Simulation summary

hexagonal Be4TeO7 [P63mc], temperature: 300 / Boltzmann equation in r²SCAN / directionally averaged lattice contribution to the thermal conductivity at 300 K (DFT, r2SCAN) 56.55 W/m-K / lowest principal lattice thermal conductivity at 300 K from the phonon Boltzmann equation with r2SCAN force constants 51.05 W/m-K / lattice thermal conductivity anisotropy ratio κ_max/κ_min at 300 K (BTE, r2SCAN) 1.16 / average frequency-normalised phonon broadening at 300 K at the r2SCAN level 0.3 % / wave-like tunneling fraction of the lattice thermal conductivity at 300 K from the Boltzmann transport equation with r2SCAN 0.58 %
RbWSbO6 [Ima2], temperature: 300 / Boltzmann equation in r²SCAN / directionally averaged lattice contribution to the thermal conductivity at 300 K (DFT, r2SCAN) 1.98 W/m-K / lowest principal lattice thermal conductivity at 300 K from the phonon Boltzmann equation with r2SCAN force constants 1.71 W/m-K / lattice thermal conductivity anisotropy ratio κ_max/κ_min at 300 K (BTE, r2SCAN) 1.40 / r2SCAN BTE mode-averaged phonon linewidth normalized by frequency at 300 K 2.90 % / wave-like tunneling fraction of the lattice thermal conductivity at 300 K from the Boltzmann transport equation with r2SCAN 20.00 %
tetragonal LuPaO4 [P4/mmm], temperature: 300 / Boltzmann equation in r²SCAN / directionally averaged lattice contribution to the thermal conductivity at 300 K (DFT, r2SCAN) 10.6 W/m-K / lowest principal lattice thermal conductivity at 300 K from the phonon Boltzmann equation with r2SCAN force constants 9.56 W/m-K / lattice thermal conductivity anisotropy ratio κ_max/κ_min at 300 K (BTE, r2SCAN) 1.16 / r2SCAN BTE mode-averaged phonon linewidth normalized by frequency at 300 K 2.79 % / wave-like tunneling fraction of the lattice thermal conductivity at 300 K from the Boltzmann transport equation with r2SCAN 5.32 %
HfSnO4 [P-421m], temperature: 300 / Boltzmann equation in r²SCAN / directionally averaged lattice contribution to the thermal conductivity at 300 K (DFT, r2SCAN) 21.0 W/m-K / lowest principal lattice thermal conductivity at 300 K from the phonon Boltzmann equation with r2SCAN force constants 18.75 W/m-K / lattice thermal conductivity anisotropy ratio κ_max/κ_min at 300 K (BTE, r2SCAN) 1.36 / r2SCAN BTE mode-averaged phonon linewidth normalized by frequency at 300 K 1.15 % / wave-like tunneling fraction of the lattice thermal conductivity at 300 K from the Boltzmann transport equation with r2SCAN 1.36 %
tetragonal ZnBe15O16 [P-4m2], temperature: 300 / Boltzmann equation in r²SCAN / directionally averaged lattice contribution to the thermal conductivity at 300 K (DFT, r2SCAN) 121.2 W/m-K / r2SCAN BTE mode-averaged phonon linewidth normalized by frequency at 300 K 0.27 % / wave-like tunneling fraction of the lattice thermal conductivity at 300 K from the Boltzmann transport equation with r2SCAN 0.78 %
monoclinic Si3Te5S [P21/c], temperature: 300 / Boltzmann equation in r²SCAN / directionally averaged lattice contribution to the thermal conductivity at 300 K (DFT, r2SCAN) 0.72 W/m-K / lowest principal lattice thermal conductivity at 300 K from the phonon Boltzmann equation with r2SCAN force constants 0.48 W/m-K / lattice thermal conductivity anisotropy ratio κ_max/κ_min at 300 K (BTE, r2SCAN) 1.77 / r2SCAN BTE mode-averaged phonon linewidth normalized by frequency at 300 K 1.38 % / wave-like tunneling fraction of the lattice thermal conductivity at 300 K from the Boltzmann transport equation with r2SCAN 16.17 %
HfPdGe [F-43m], temperature: 300 / Boltzmann equation in r²SCAN / directionally averaged lattice contribution to the thermal conductivity at 300 K (DFT, r2SCAN) 18.8 W/m-K / lowest principal lattice thermal conductivity at 300 K from the phonon Boltzmann equation with r2SCAN force constants 18.76 W/m-K / lattice thermal conductivity anisotropy ratio κ_max/κ_min at 300 K (BTE, r2SCAN) 1.00 / r2SCAN BTE mode-averaged phonon linewidth normalized by frequency at 300 K 0.50 % / wave-like tunneling fraction of the lattice thermal conductivity at 300 K from the Boltzmann transport equation with r2SCAN 1.00 %
tetragonal Al2SeO6 [P42/mnm], temperature: 300 / Boltzmann equation in r²SCAN / directionally averaged lattice contribution to the thermal conductivity at 300 K (DFT, r2SCAN) 37.9 W/m-K / lowest principal lattice thermal conductivity at 300 K from the phonon Boltzmann equation with r2SCAN force constants 35.57 W/m-K / lattice thermal conductivity anisotropy ratio κ_max/κ_min at 300 K (BTE, r2SCAN) 1.19 / r2SCAN BTE mode-averaged phonon linewidth normalized by frequency at 300 K 0.63 % / wave-like tunneling fraction of the lattice thermal conductivity at 300 K from the Boltzmann transport equation with r2SCAN 1.43 %
trigonal Re2SiO6 [P-31m], temperature: 300 / Boltzmann equation in r²SCAN / directionally averaged lattice contribution to the thermal conductivity at 300 K (DFT, r2SCAN) 58.6 W/m-K / lowest principal lattice thermal conductivity at 300 K from the phonon Boltzmann equation with r2SCAN force constants 54.20 W/m-K / lattice thermal conductivity anisotropy ratio κ_max/κ_min at 300 K (BTE, r2SCAN) 1.12 / r2SCAN BTE mode-averaged phonon linewidth normalized by frequency at 300 K 0.40 % / wave-like tunneling fraction of the lattice thermal conductivity at 300 K from the Boltzmann transport equation with r2SCAN 0.00 %
cubic ordered Ga0.25Al0.75N [P-43m], temperature: 300 / Boltzmann equation in r²SCAN / directionally averaged lattice contribution to the thermal conductivity at 300 K (DFT, r2SCAN) 123.2 W/m-K / lowest principal lattice thermal conductivity at 300 K from the phonon Boltzmann equation with r2SCAN force constants 123.15 W/m-K / lattice thermal conductivity anisotropy ratio κ_max/κ_min at 300 K (BTE, r2SCAN) 1.00 / r2SCAN BTE mode-averaged phonon linewidth normalized by frequency at 300 K 0.30 % / wave-like tunneling fraction of the lattice thermal conductivity at 300 K from the Boltzmann transport equation with r2SCAN 1.00 %
orthorhombic Sc2Ti3Ni4CuSn4Sb [Imm2], temperature: 300 / Boltzmann equation in r²SCAN / directionally averaged lattice contribution to the thermal conductivity at 300 K (DFT, r2SCAN) 9.1 W/m-K / lowest principal lattice thermal conductivity at 300 K from the phonon Boltzmann equation with r2SCAN force constants 7.63 W/m-K / lattice thermal conductivity anisotropy ratio κ_max/κ_min at 300 K (BTE, r2SCAN) 1.33 / r2SCAN BTE mode-averaged phonon linewidth normalized by frequency at 300 K 0.57 % / wave-like tunneling fraction of the lattice thermal conductivity at 300 K from the Boltzmann transport equation with r2SCAN 4.09 %
rhombohedral Tm5Lu3O12 [R-3], temperature: 300 / Boltzmann equation in r²SCAN / directionally averaged lattice contribution to the thermal conductivity at 300 K (DFT, r2SCAN) 13.4 W/m-K / lowest principal lattice thermal conductivity at 300 K from the phonon Boltzmann equation with r2SCAN force constants 13.19 W/m-K / lattice thermal conductivity anisotropy ratio κ_max/κ_min at 300 K (BTE, r2SCAN) 1.05 / r2SCAN BTE mode-averaged phonon linewidth normalized by frequency at 300 K 1.26 % / wave-like tunneling fraction of the lattice thermal conductivity at 300 K from the Boltzmann transport equation with r2SCAN 5.98 %
trigonal LuBeAsTe [P3m1], temperature: 300 / Boltzmann equation in r²SCAN / directionally averaged lattice contribution to the thermal conductivity at 300 K (DFT, r2SCAN) 8.76 W/m-K / lowest principal lattice thermal conductivity at 300 K from the phonon Boltzmann equation with r2SCAN force constants 8.21 W/m-K / lattice thermal conductivity anisotropy ratio κ_max/κ_min at 300 K (BTE, r2SCAN) 1.10 / average frequency-normalised phonon broadening at 300 K at the r2SCAN level 0.9 % / wave-like tunneling fraction of the lattice thermal conductivity at 300 K from the Boltzmann transport equation with r2SCAN 0.54 %
monoclinic YMgSi2O5N [C2], temperature: 300 / Boltzmann equation in r²SCAN / directionally averaged lattice contribution to the thermal conductivity at 300 K (DFT, r2SCAN) 8.9 W/m-K / lowest principal lattice thermal conductivity at 300 K from the phonon Boltzmann equation with r2SCAN force constants 7.70 W/m-K / lattice thermal conductivity anisotropy ratio κ_max/κ_min at 300 K (BTE, r2SCAN) 1.35 / r2SCAN BTE mode-averaged phonon linewidth normalized by frequency at 300 K 1.04 % / wave-like tunneling fraction of the lattice thermal conductivity at 300 K from the Boltzmann transport equation with r2SCAN 5.38 %
orthorhombic ordered K0.75Li0.25Si [Pnma], temperature: 300 / Boltzmann equation in r²SCAN / directionally averaged lattice contribution to the thermal conductivity at 300 K (DFT, r2SCAN) 0.57 W/m-K / lowest principal lattice thermal conductivity at 300 K from the phonon Boltzmann equation with r2SCAN force constants 0.54 W/m-K / lattice thermal conductivity anisotropy ratio κ_max/κ_min at 300 K (BTE, r2SCAN) 1.10 / r2SCAN BTE mode-averaged phonon linewidth normalized by frequency at 300 K 4.90 % / wave-like tunneling fraction of the lattice thermal conductivity at 300 K from the Boltzmann transport equation with r2SCAN 35.00 %
trigonal PmCu2BS4 [P3121], temperature: 300 / Boltzmann equation in r²SCAN / directionally averaged lattice contribution to the thermal conductivity at 300 K (DFT, r2SCAN) 2.03 W/m-K / lowest principal lattice thermal conductivity at 300 K from the phonon Boltzmann equation with r2SCAN force constants 2.02 W/m-K / lattice thermal conductivity anisotropy ratio κ_max/κ_min at 300 K (BTE, r2SCAN) 1.01 / average frequency-normalised phonon broadening at 300 K at the r2SCAN level 3.3 % / wave-like tunneling fraction of the lattice thermal conductivity at 300 K from the Boltzmann transport equation with r2SCAN 12.16 %
monoclinic Cu2NiV2O8 [P21/c], temperature: 300 / Boltzmann equation in r²SCAN (remark: without scattering by spins) / directionally averaged lattice contribution to the thermal conductivity at 300 K (DFT, r2SCAN) 6.08 W/m-K / lowest principal lattice thermal conductivity at 300 K from the phonon Boltzmann equation with r2SCAN force constants 3.64 W/m-K / lattice thermal conductivity anisotropy ratio κ_max/κ_min at 300 K (BTE, r2SCAN) 2.01
α-B2O3 [P3121], temperature: 300 / Boltzmann equation in r²SCAN / directionally averaged lattice contribution to the thermal conductivity at 300 K (DFT, r2SCAN) 9.28 W/m-K / lowest principal lattice thermal conductivity at 300 K from the phonon Boltzmann equation with r2SCAN force constants 4.92 W/m-K / lattice thermal conductivity anisotropy ratio κ_max/κ_min at 300 K (BTE, r2SCAN) 2.33 / r2SCAN BTE mode-averaged phonon linewidth normalized by frequency at 300 K 1.10 % / wave-like tunneling fraction of the lattice thermal conductivity at 300 K from the Boltzmann transport equation with r2SCAN 4.00 % [experiment: B2O3 (amorphous): thermal conductivity = 0.58 W/(m K) (300 K)]
Lu3Al(TeO6)(BO3)2 [R3], temperature: 300 / Boltzmann equation in r²SCAN / directionally averaged lattice contribution to the thermal conductivity at 300 K (DFT, r2SCAN) 7.3 W/m-K / lowest principal lattice thermal conductivity at 300 K from the phonon Boltzmann equation with r2SCAN force constants 6.63 W/m-K / lattice thermal conductivity anisotropy ratio κ_max/κ_min at 300 K (BTE, r2SCAN) 1.15 / r2SCAN BTE mode-averaged phonon linewidth normalized by frequency at 300 K 1.16 % / wave-like tunneling fraction of the lattice thermal conductivity at 300 K from the Boltzmann transport equation with r2SCAN 3.52 %
orthorhombic GeSiB7As7 [Pmm2], temperature: 300 / Boltzmann equation in r²SCAN / directionally averaged lattice contribution to the thermal conductivity at 300 K (DFT, r2SCAN) 205.4 W/m-K / lowest principal lattice thermal conductivity at 300 K from the phonon Boltzmann equation with r2SCAN force constants 101.71 W/m-K / lattice thermal conductivity anisotropy ratio κ_max/κ_min at 300 K (BTE, r2SCAN) 2.54 / r2SCAN BTE mode-averaged phonon linewidth normalized by frequency at 300 K 0.08 % / wave-like tunneling fraction of the lattice thermal conductivity at 300 K from the Boltzmann transport equation with r2SCAN 0.09 %
CsSr2I5 [Cmcm], temperature: 300 / Boltzmann equation in r²SCAN / directionally averaged lattice contribution to the thermal conductivity at 300 K (DFT, r2SCAN) 0.34 W/m-K / lowest principal lattice thermal conductivity at 300 K from the phonon Boltzmann equation with r2SCAN force constants 0.18 W/m-K / lattice thermal conductivity anisotropy ratio κ_max/κ_min at 300 K (BTE, r2SCAN) 3.00 / r2SCAN BTE mode-averaged phonon linewidth normalized by frequency at 300 K 4.84 % / wave-like tunneling fraction of the lattice thermal conductivity at 300 K from the Boltzmann transport equation with r2SCAN 24.91 %
cubic Cs8SnSb4 [Fd-3m], temperature: 300 / Boltzmann equation in r²SCAN / directionally averaged lattice contribution to the thermal conductivity at 300 K (DFT, r2SCAN) 0.36 W/m-K / lowest principal lattice thermal conductivity at 300 K from the phonon Boltzmann equation with r2SCAN force constants 0.36 W/m-K / lattice thermal conductivity anisotropy ratio κ_max/κ_min at 300 K (BTE, r2SCAN) 1.00 / r2SCAN BTE mode-averaged phonon linewidth normalized by frequency at 300 K 4.50 % / wave-like tunneling fraction of the lattice thermal conductivity at 300 K from the Boltzmann transport equation with r2SCAN 21.00 %
Lu6TeO12 [R-3], temperature: 300 / Boltzmann equation in r²SCAN / directionally averaged lattice contribution to the thermal conductivity at 300 K (DFT, r2SCAN) 5.5 W/m-K / lowest principal lattice thermal conductivity at 300 K from the phonon Boltzmann equation with r2SCAN force constants 5.08 W/m-K / lattice thermal conductivity anisotropy ratio κ_max/κ_min at 300 K (BTE, r2SCAN) 1.26 / r2SCAN BTE mode-averaged phonon linewidth normalized by frequency at 300 K 1.70 % / wave-like tunneling fraction of the lattice thermal conductivity at 300 K from the Boltzmann transport equation with r2SCAN 6.24 %
orthorhombic Y3O4Br [Cmcm], temperature: 300 / Boltzmann equation in r²SCAN / directionally averaged lattice contribution to the thermal conductivity at 300 K (DFT, r2SCAN) 5.91 W/m-K / lowest principal lattice thermal conductivity at 300 K from the phonon Boltzmann equation with r2SCAN force constants 5.07 W/m-K / lattice thermal conductivity anisotropy ratio κ_max/κ_min at 300 K (BTE, r2SCAN) 1.48 / average frequency-normalised phonon broadening at 300 K at the r2SCAN level 2.1 % / wave-like tunneling fraction of the lattice thermal conductivity at 300 K from the Boltzmann transport equation with r2SCAN 5.65 %
orthorhombic strontium metatantalate [Pnma], temperature: 300 / Boltzmann equation in r²SCAN / directionally averaged lattice contribution to the thermal conductivity at 300 K (DFT, r2SCAN) 5.25 W/m-K / lowest principal lattice thermal conductivity at 300 K from the phonon Boltzmann equation with r2SCAN force constants 3.73 W/m-K / average frequency-normalised phonon broadening at 300 K at the r2SCAN level 2.0 % / wave-like tunneling fraction of the lattice thermal conductivity at 300 K from the Boltzmann transport equation with r2SCAN 10.71 %
zinc-blende boron phosphide, temperature: 300 / Boltzmann equation in r²SCAN / directionally averaged lattice contribution to the thermal conductivity at 300 K (DFT, r2SCAN) 469.4 W/m-K / lowest principal lattice thermal conductivity at 300 K from the phonon Boltzmann equation with r2SCAN force constants 469.38 W/m-K / lattice thermal conductivity anisotropy ratio κ_max/κ_min at 300 K (BTE, r2SCAN) 1.00 / r2SCAN BTE mode-averaged phonon linewidth normalized by frequency at 300 K 0.15 % / wave-like tunneling fraction of the lattice thermal conductivity at 300 K from the Boltzmann transport equation with r2SCAN 0.11 % [experiment: thermal conductivity = 350 W/(m K) (300 K)]
RbIrTaO6 [Imm2], temperature: 300 / Boltzmann equation in r²SCAN (remark: without scattering by spins) / directionally averaged lattice contribution to the thermal conductivity at 300 K (DFT, r2SCAN) 1.71 W/m-K / lowest principal lattice thermal conductivity at 300 K from the phonon Boltzmann equation with r2SCAN force constants 1.59 W/m-K / lattice thermal conductivity anisotropy ratio κ_max/κ_min at 300 K (BTE, r2SCAN) 1.15
orthorhombic Cs2ZnSn [Cmcm], temperature: 300 / Boltzmann equation in r²SCAN / directionally averaged lattice contribution to the thermal conductivity at 300 K (DFT, r2SCAN) 0.52 W/m-K / lowest principal lattice thermal conductivity at 300 K from the phonon Boltzmann equation with r2SCAN force constants 0.43 W/m-K / lattice thermal conductivity anisotropy ratio κ_max/κ_min at 300 K (BTE, r2SCAN) 1.34 / r2SCAN BTE mode-averaged phonon linewidth normalized by frequency at 300 K 4.60 % / wave-like tunneling fraction of the lattice thermal conductivity at 300 K from the Boltzmann transport equation with r2SCAN 16.00 %
orthorhombic yttrium metaborate [Pbcn], temperature: 300 / Boltzmann equation in r²SCAN / directionally averaged lattice contribution to the thermal conductivity at 300 K (DFT, r2SCAN) 5.9 W/m-K / lowest principal lattice thermal conductivity at 300 K from the phonon Boltzmann equation with r2SCAN force constants 3.77 W/m-K / lattice thermal conductivity anisotropy ratio κ_max/κ_min at 300 K (BTE, r2SCAN) 2.45 / r2SCAN BTE mode-averaged phonon linewidth normalized by frequency at 300 K 1.60 % / wave-like tunneling fraction of the lattice thermal conductivity at 300 K from the Boltzmann transport equation with r2SCAN 9.00 %
half-Heusler HfIrSb [F-43m], temperature: 300 / Boltzmann equation in r²SCAN / directionally averaged lattice contribution to the thermal conductivity at 300 K (DFT, r2SCAN) 22.3 W/m-K / lowest principal lattice thermal conductivity at 300 K from the phonon Boltzmann equation with r2SCAN force constants 22.33 W/m-K / lattice thermal conductivity anisotropy ratio κ_max/κ_min at 300 K (BTE, r2SCAN) 1.00 / r2SCAN BTE mode-averaged phonon linewidth normalized by frequency at 300 K 0.27 % / wave-like tunneling fraction of the lattice thermal conductivity at 300 K from the Boltzmann transport equation with r2SCAN 0.31 %
BaHgGeTe4 [Ama2], temperature: 300 / Boltzmann equation in r²SCAN / directionally averaged lattice contribution to the thermal conductivity at 300 K (DFT, r2SCAN) 0.46 W/m-K / lowest principal lattice thermal conductivity at 300 K from the phonon Boltzmann equation with r2SCAN force constants 0.38 W/m-K / lattice thermal conductivity anisotropy ratio κ_max/κ_min at 300 K (BTE, r2SCAN) 1.34 / r2SCAN BTE mode-averaged phonon linewidth normalized by frequency at 300 K 5.57 % / wave-like tunneling fraction of the lattice thermal conductivity at 300 K from the Boltzmann transport equation with r2SCAN 21.21 %
triclinic La3CI6 [P-1], temperature: 300 / Boltzmann equation in r²SCAN / directionally averaged lattice contribution to the thermal conductivity at 300 K (DFT, r2SCAN) 0.34 W/m-K / lowest principal lattice thermal conductivity at 300 K from the phonon Boltzmann equation with r2SCAN force constants 0.25 W/m-K / lattice thermal conductivity anisotropy ratio κ_max/κ_min at 300 K (BTE, r2SCAN) 1.72 / r2SCAN BTE mode-averaged phonon linewidth normalized by frequency at 300 K 3.42 % / wave-like tunneling fraction of the lattice thermal conductivity at 300 K from the Boltzmann transport equation with r2SCAN 21.62 %